Computed values

SrAg₂PbCl₆ (space group No. 148), at 1.5 GPa; HSE06; calculated minimum direct energy gap 4.819 eV
SrZnCdF₆ (space group No. 149), +1% biaxial strain in the (0001) plane; MN15; calculated minimum direct energy gap 8.495 eV; strain-induced change in total energy 0.400 meV/atom; half-trace of the in-plane stress tensor (compression negative) 0.712 GPa
tetragonal hafnium oxide; HSE06; calculated minimum direct energy gap 6.466 eV [experimental value: HfO2 (monoclinic, P21/c): smallest direct gap = 5.61 eV (powder, 300 K, diffuse reflectance)]
AlSbO₃ (space group No. 160); r2SCAN; calculated minimum direct energy gap 3.571 eV
HgZn₃TeSe₃ (space group No. 6); HSE06; calculated minimum direct energy gap 1.307 eV
Sb₂S₂Se (space group No. 166), at 4.5 GPa; rVV10 (remark: doubtful: the gap is so narrow that the bands may be crossed or inverted); calculated minimum direct energy gap 0.016 eV [experimental value: Sb2S2Se (alloy, Pnma): band gap = 1.42 eV (film, optical transmission)]
CaTi2O4-type magnesium aluminate, +1% uniaxial strain along [001]; r2SCANh; calculated minimum direct energy gap 7.001 eV
Rb₂AuI (space group No. 63); PBEsol; calculated minimum direct energy gap 0.181 eV
BaMgO₂ (space group No. 129), at 8 GPa; SCAN0; calculated minimum direct energy gap 5.445 eV
NaICl₆ (space group No. 148); r2SCAN0+SOC; calculated minimum direct energy gap 3.869 eV
tetragonal KN3 (space group I4/mcm), -3% uniaxial strain along [100], other dimensions held; DD-r2SCANH; calculated minimum direct energy gap 7.656 eV
HgCdSeTe (space group No. 24); HSE06; calculated minimum direct energy gap 0.562 eV
InGaPAs (space group P3m1), +1.6% biaxial strain in the (10-10) plane, other dimensions held; r2SCAN-L (remark: doubtful: the gap is so narrow that the bands may be crossed or inverted); calculated minimum direct energy gap 0.055 eV
HfSnPt₂Se₈ (space group No. 10), +1.2% uniaxial strain along [100]; HSE06+D3(BJ); calculated minimum direct energy gap 0.838 eV; strain-induced change in total energy 0.988 meV/atom; applied uniaxial stress (σ > 0 for tension) 1.201 GPa
h-boron nitride, +3.6% uniaxial strain along [1-100]; GFN1-xTB (tight binding); calculated minimum direct energy gap 3.930 eV [experimental value: BN (hexagonal (layered), P63/mmc): smallest direct gap = 6.42 eV (film, 300 K, photocurrent excitation spectroscopy)]
BaIn₂TeSe₃ (space group No. 5), -1% biaxial strain in the (100) plane; HSE06; calculated minimum direct energy gap 2.649 eV
Mg2Cd4S3Se3 (space group P3m1), -1% biaxial strain in the (0001) plane; PBEsol+D3(BJ); calculated minimum direct energy gap 0.960 eV
Rb₂TaNbO₆ (space group No. 8), on the lattice of K2TaNbO6; HSE06; calculated minimum direct energy gap 3.534 eV
FrCsAt₂ (space group No. 123), -0.8% biaxial strain in the (001) plane; SCAN0; calculated minimum direct energy gap 4.604 eV
aluminum niobate (space group No. 13), -1% biaxial strain in the (100) plane; SCAN0; calculated minimum direct energy gap 6.024 eV
fluorite calcium fluoride, +1.5% uniaxial strain along [110], other dimensions held; HSE06; calculated minimum direct energy gap 9.585 eV [experimental value: unstrained CaF2 (Fm-3m): smallest direct gap = 12.1 eV (far-UV reflectance)]
zinc-blende aluminum arsenide, +1.5% biaxial strain in the (110) plane; evGW0@r2SCAN; calculated minimum direct energy gap 2.988 eV [experimental value: unstrained AlAs (zincblende, F-43m): smallest direct gap = 3.03 eV (300 K, excitonic gap, photoluminescence)]
tellurium dioxide (space group No. 43), +2% uniaxial strain along [010]; SOGGA (remark: doubtful: it relaxed to a cell whose proportions differ from the given one's by over 8%); calculated minimum direct energy gap 3.579 eV [experimental value: unstrained TeO2 (alpha-TeO2 (paratellurite), P41212): smallest direct gap = 3.79 eV (powder, diffuse reflectance spectroscopy)]
SiF₃ (space group No. 225); DD-RSH-CAM; calculated minimum direct energy gap 8.752 eV